First-principles data

* zircon (ZrSiO₄), lutetium at the zirconium position (Lu_Zr), 1 out of 8: r²SCAN+rVV10 calculated largest gap near E_F 5.204 eV, calculated gap between the highest occupied and lowest unoccupied levels 0.000 eV [measured: undoped ZrSiO4 (I41/amd): band gap 7.1 eV (estimate from synchrotron-excited luminescence spectra)]
* Sc₅BiSe₄ [Immm], (010) surface plane, 8.3 Å slab: BEEF-vdW workfunction 3.38 eV
* MgCu₂ [P6₃/mmc], (101̄0) surface plane, 12.8 Å slab: EAM (force field) specific surface energy 0.95 J/m2
* Mg2Zn3S3Te2 [R3m], neutral S vacancy (site 1 of 3), 30-atom cell: GW (G0W0@PBEsol) calculated largest gap near E_F 1.406 eV, calculated gap between the highest occupied and lowest unoccupied levels 1.406 eV
* CrMn2Co [P4/mmm]: optPBE-vdW (remark: doubtful) D(E) averaged from about 0.2 eV below to about 0.2 eV above E_F 0.462 states/eV per atom, ⟨v_F⟩ 2.583 10⁵ m/s, degree of spin polarisation around E_F 33.00 %, maximum spin magnetic moment on a single atom 2.343 μ_B
* ordered Sn₀.₁₈₇₅Ge₀.₄₃₇₅Si₀.₃₇₅ [Cm], gallium at the germanium position (Ga_Ge) (site 2 of 7), 1 out of 14: r2SCAN unit-cell parameter a 26.87 Å, unit cell dimension b 4.033 Å, c lattice constant 7.051 Å, average distance from the dopant site to its 4 nearest neighbors 2.535 Å, change in average atomic volume -0.209 %
* PdTl₂F₆ [P3̄m1], (101̄0) surface plane, 10.2 Å slab: LDA specific surface energy 0.33 J/m2
* zinc-blende CdSe [F-43m], Ru substituting for Cd, 1 in 16: r2SCAN substitution energy 3.31 eV